Calculations on In24Al7SbP32 (space group No. 215) with r2SCANh yield a volume of 24.5 Å³/atom. With r2SCAN+rVV10, we obtain for Sc5O7 (space group No. 12) a volume of 10.8 Å³/atom. Calculations on Mg15SnTe8S8 (space group No. 5) with HSEsol yield a volume of 27.5 Å³/atom. With HSEsol, we obtain for CaZn15Be16Te32 (space group No. 119) a volume of 25.2 Å³/atom. With DFT (r2SCAN), we obtain for Mg3Al4Mo(HPO4)4(PO4)4·8H2O (space group No. 1) a volume of 10.0 Å³/atom. With hybrid DFT (HSE06), we obtain for MgBeS2 (space group No. 122) a volume of 18.1 Å³/atom. Calculations on LaMg2 (space group P-62m) with r2SCAN+rVV10 yield a volume of 29.1 Å³/atom. As measured, LaMg2 (Fd-3m) has a volume of 28.49 Å³/atom (295 K, diffraction). Calculations on Zn8P8TeSe8S15 (space group No. 1) with r2SCAN+D4 yield a volume of 21.6 Å³/atom.